Heusler GaTiCo₂ / HSE06+D3 / volume per atom 12.1 Å^3/atom [expt.: volume = 12.50 Å³/atom (diffraction)]